revPBE gives orthopyroxene manganese metagermanate (remark: in its own antiferromagnetic order) a net magnetic moment μ of 0.00 Bohr magnetons per atom. r²SCAN gives EuMg2Sb2 (P-3m1, #164) (remark: in its own antiferromagnetic order) a net magnetic moment μ of 0.00 Bohr magnetons per atom. Experimentally, it has a saturation moment per atom of 1.4 μB (trigonal CaAl2Si2-type, single crystal, in a saturating field, 1.8 K, isothermal magnetization up to 5.5 T). PBE+D3 predicts that Pt (platinum) has a net magnetic moment μ of 0.00 Bohr magnetons per atom. revPBE+D3 gives L21 Co2MnSi a net magnetic moment μ of 1.25 Bohr magnetons per atom. Experimentally, it has a saturation moment per atom of 1.248 μB (L2_1 full Heusler, 100 K, SQUID magnetometry). OFR2 gives chromium aluminum carbide MAX phase (remark: in its own antiferromagnetic order) a net magnetic moment μ of 0.00 Bohr magnetons per atom. r2SCAN+D3 predicts that FeSb2O4 (P42/mbc) (remark: D3 may have made this false; in its own antiferromagnetic order) has a net magnetic moment μ of 0.00 Bohr magnetons per atom. r2SCAN-L gives chalcopyrite AgFeSe2 (remark: in its own antiferromagnetic order) a net magnetic moment μ of 0.00 Bohr magnetons per atom. RPBE gives chalcopyrite manganese germanium diarsenide (remark: in its own antiferromagnetic order) a net magnetic moment μ of 0.00 Bohr magnetons per atom. GGA-PBE gives CeWO4Cl (Pc, #7) a net magnetic moment μ of 0.14 Bohr magnetons per atom. HSE06+D3 gives Fe4O5 (Cmcm, #63) (remark: D3 may have made this false; in its own antiferromagnetic order) a net magnetic moment μ of 0.00 Bohr magnetons per atom. DFT-LDA gives C15 ZrMo2 (Fd-3m) a net magnetic moment μ of 0.00 Bohr magnetons per atom. GGA-PBEsol predicts that α-manganese sulfide (remark: in its own antiferromagnetic order) has a net magnetic moment μ of 0.00 Bohr magnetons per atom. revPBE predicts that GdPd (Cmcm, #63) (remark: in its own antiferromagnetic order) has a net magnetic moment μ of 0.00 Bohr magnetons per atom. OFR2 gives Ni3P (I-4) a net magnetic moment μ of 0.00 Bohr magnetons per atom. vdW-DF3-opt2 gives skutterudite LaOs4Sb12 a net magnetic moment μ of 0.00 Bohr magnetons per atom. BEEF-vdW gives cubic Laves phase GdRh2 a net magnetic moment μ of 2.32 Bohr magnetons per atom. Measurements on it find a saturation moment per atom of 2.27 μB (cubic Laves). revPBE+D3 predicts that hcp thulium (P63/mmc, #194) (remark: 4f moments left out) has a net magnetic moment μ of 0.00 Bohr magnetons per atom. When it is measured, the saturation moment per atom is 7.14 μB. B3LYP gives Zr2Ga (I4/mcm) a net magnetic moment μ of 0.00 Bohr magnetons per atom. r2SCAN0 gives orthorhombic chromium arsenide (remark: in its own antiferromagnetic order) a net magnetic moment μ of 0.00 Bohr magnetons per atom. As measured, CrAs (zincblende, F-43m) has a saturation moment per atom of 1.5 μB (film, 300 K, epitaxial on GaAs(001), field in plane, SQUID magnetometry). HSE gives Tb3Fe5O12 (terbium iron garnet) (Ia-3d, #230) (remark: 4f moments left out) a net magnetic moment μ of 0.25 Bohr magnetons per atom. In the lab, it shows a saturation moment per atom of 0.91 μB (garnet, 0 K). revTPSS gives pyrite-type MnTe2 (Pa-3) (remark: in its own antiferromagnetic order) a net magnetic moment μ of 0.00 Bohr magnetons per atom. LAK predicts that spinel CdFe2O4 (Fd-3m) (remark: in its own antiferromagnetic order) has a net magnetic moment μ of 0.00 Bohr magnetons per atom. LAK predicts that C15 ZrCr2 (Fd-3m) (remark: in its own antiferromagnetic order) has a net magnetic moment μ of 0.00 Bohr magnetons per atom. vdW-DF3-opt2 gives CsCeCdSe3 (Cmcm, #63) a net magnetic moment μ of 0.17 Bohr magnetons per atom.